Q: What does r²SCAN+rVV10 give for FeSnS3 (iron tin sulfide) (No. 160) (remark: not the ground state)?
A: The total magnetic moment per atom is 0.30 μB per atom.

Q: What does DFT (PBEsol) give for Al3As2Sb (I-4m2)?
A: The heat of formation is -0.30 eV per atom.

Q: What does PET-OMat-S (machine-learned potential) give for Cs4Cr2S5 (Cm)?
A: The average volume per atom is 41.7 Å³/atom.

Task: estimate the DFT (PBE) result for Ba2ScTaO6 (barium scandium tantalum oxide) (No. 38) (uniaxial [010] strain of +1%).
Answer: lattice constant a 8.367 angstrom, cell parameter along the b axis 5.935 angstrom, c lattice constant 5.884 angstrom, ρ 6.780 g/cc, nearest-neighbor distance averaged over all atoms 2.167 angstrom and d_min(O–first shell) 1.952 angstrom

Task: estimate the DFT (PBEsol) result for AuBiPI (No. 160).
Answer: average volume per atom 27.8 Å³/atom

Task: estimate the r2SCAN meta-GGA result for cubic perovskite potassium zinc fluoride (uniaxial [001] strain of -0.75%).
Answer: ΔE vs. the undeformed cell 0.341 meV per atom and σ (uniaxial, tension positive) -0.967 GPa

Q: What does AM05 give for cubic rubidium hexafluoromanganate(IV) ((111) in-plane biaxial strain of -0.8%)?
A: The average volume per atom is 17.6 Å³/atom.
Measurements on unstrained Rb2MnF6 (Fm-3m) find a volume of 16.64 Å³/atom (diffraction).

Q: What does DFT (PBEsol) give for CrCoAs2 (chromium cobalt arsenide) (No. 26)?
A: The near-Fermi-level density of states (DOS, window half-width ≈ 0.2 eV) is 0.666 states/eV per atom, the spin polarisation in the vicinity of the Fermi level is -6.26 % and the largest single-site spin moment (m_max) is 1.544 μ_B.

Task: estimate the PET-MAD-S 1.6 (machine-learned potential) result for CdZnO2 (cadmium zinc oxide) (No. 115) (uniaxial ε_[100] = +1.5%, ε_⊥ = 0).
Answer: min. optical phonon freq. at Γ (imag. as negative) 102.8 cm-1

Task: estimate the DFT (PBE) result for an ultrathin sheet of Bi2Te2Se (in-plane ε_xx = ε_yy = +2%).
Answer: theoretical band gap E_g 0.87 eV

Task: estimate the DFT (PBEsol) result for ScTaO4 (P-4m2).
Answer: heat of formation -3.17 eV per atom

Task: estimate the DFT (PBEsol) result for Na3Cl2F (No. 139).
Answer: min. optical phonon freq. at Γ (imag. as negative) -99.14 cm-1, average electronic part of the relative permittivity 2.368, static refractive index n(0) averaged over directions 1.539 and birefringence n_∥ − n_⊥ relative to the optic axis -0.019

Task: estimate the PET-OMat-S+D3(BJ) (machine-learned potential) result for 2H-tungsten diselenide (+2% biaxial strain parallel to (0001), zero out-of-plane strain) (remark: without LO-TO splitting).
Answer: highest phonon wavenumber at q = 0 (without LO–TO splitting) 299 cm-1
As measured, unstrained WSe2 (P63/mmc) has a highest zone-centre phonon of 310 cm⁻¹ (resonant Raman scattering).

Q: What does optB88-vdW give for In2AsSb (No. 156)?
A: The average volume per atom is 33.4 Å³/atom.

Task: estimate the r2SCAN meta-GGA result for Ca2Cr2O5 (calcium chromium oxide) (No. 55) ((001) in-plane biaxial strain of -2%) (remark: not the ground state).
Answer: lattice constant a 5.242 angstrom, cell parameter along the b axis 9.830 angstrom, c lattice constant 3.961 angstrom, ρ 4.298 g/cc, nearest-neighbor distance averaged over all atoms 1.997 angstrom and d_min(O–first shell) 1.858 angstrom

Task: estimate the DFT (PBE) result for rh-indium oxide.
Answer: lattice constant a 5.581 angstrom, c lattice constant 14.77 angstrom, ρ 6.944 g/cc and nearest-neighbor distance averaged over all atoms 2.158 angstrom
In the lab, it shows a = 5.487, c = 14.51 Å (α, corundum) and a density of 7.311 g/cm³ (hexagonal).

Q: What does r2SCAN meta-GGA give for Co3Ni2Si10 (cobalt nickel silicide) (No. 166) (uniaxial [1-100] strain of -2%)?
A: The c lattice constant is 46.55 angstrom, the ρ is 5.077 g/cc, the nearest-neighbor distance averaged over all atoms is 2.271 angstrom, the d_min(Co–first shell) is 2.242 angstrom, the largest Co–ligand distance in the first coordination shell is 2.329 angstrom and the mean transverse strain ε_trans is 0.628 %.

Q: What does DFT (PBE) give for B2 CuZn?
A: The near-Fermi-level density of states (DOS, window half-width ≈ 0.2 eV) is 0.241 states/eV per atom and the average Fermi velocity is 13.71 10⁵ m/s.

Task: estimate the PBE+D3(BJ) result for Pd3P2S8 (P-3m1) (-1% biaxial strain in the (0001) plane).
Answer: strain perpendicular to the (0001) plane 0.752 %

Task: estimate the MACE-MPA-0 (machine-learned potential) result for hcp magnesium (No. 194) (uniaxial [11-20] strain of +2.25%).
Answer: average volume per atom 23.0 Å³/atom
Experiment gives unstrained Mg (P63/mmc) a volume of 23.79 Å³/atom (diffraction).

Q: What does revPBE give for AgInPCl (No. 156) ((10-10) in-plane biaxial strain of +4.5%)?
A: The min. optical phonon freq. at Γ (imag. as negative) is 26.78 cm-1.

Q: What does DFT (PBEsol) give for SrAl2ZrO6 (I-42m)?
A: The average volume per atom is 10.1 Å³/atom.

Q: What does PET-OMat-S+D3(BJ) (machine-learned potential) give for B2NP (No. 38) (pressure: 2 GPa)?
A: The average volume per atom is 11.5 Å³/atom.

Q: What does DFT (PBEsol) give for Hg2Mg3S4Se (No. 160)?
A: The heat of formation is -0.89 eV per atom.